First-principles data

compound, symmetry, case, theory, remark, result, observed
Na-Pt-Zn compound Na₂PtZn, P4/mmm, -, DFT-PBEsol, -, volume per atom 19 Å³/atom, -
ZrSi₂C₂Sn, P3m1, -, DFT-PBEsol, -, volume per atom 16 Å³/atom, -
Nb₆AlAs (niobium aluminum arsenide), Pm3̄, -, PET-MAD-S 1.6 (machine-learned potential), -, E_form -0.4 eV atom⁻¹, -
SrAgNiAs₂ (strontium silver nickel arsenide), I4̄m2, +2% biaxial strain in the (001) plane, MACE-MPA-0 (machine-learned potential), without LO-TO splitting, highest-frequency Γ mode without LO–TO splitting 179 cm⁻¹, -
PbMg₂N₂ (lead magnesium nitride), P3̄m1, -, DFT-PBE, -, volume per atom 15 Å³/atom, -
CaTaO₃ (calcium tantalum oxide), Pm3̄m, -, DFT-PBEsol, -, volume per atom 13 Å³/atom, -
KNbS₃ (potassium niobium sulfide), R3m, +0.75% uniaxial strain along [0001], DFT-PBE, -, "strain energy 0.136 meV/atom; uniaxial stress (+ tensile, − compressive) 0.386 GPa", -
tetragonal bismuthyl bromide, P4/nmm, +2.4% biaxial strain in the (001) plane, PBE+D3(BJ), -, minimum optical phonon frequency ω_min at the Γ point (imaginary modes negative) 46.45 cm⁻¹; one-third of the trace of the high-frequency dielectric tensor 7.061; polarization-averaged long-wavelength refractive index 2.657; Δn (ne − no) -0.356, "BiOBr (layered BiOBr, P4/nmm): refractive index 2.2 (nanostructure, at 1550 nm, in the basal plane, spectral ellipsometry)"
rock-salt indium mononitride, -, -0.75% biaxial strain in the (001) plane, DFT-PBEsol, doubtful, electronic DOS in a window of about ±0.2 eV centered on the Fermi energy 0.018 states/eV per atom, -
antifluorite Li2Te, Fm-3m, -, DFT (r2SCAN), -, hole effective mass (harmonic mean over directions) 0.499 m0, -
Ge₂N₂O, Imm2, +3% uniaxial strain along [010], DFT-PBE, -, electron effective mass m* 0.33 m0, -
ZrHfCN, P3m1, +1.2% uniaxial strain along [1-100], PET-OMat-S (machine-learned potential), -, "strain energy 2.195 meV/atom; uniaxial stress (+ tensile, − compressive) 4.627 GPa", -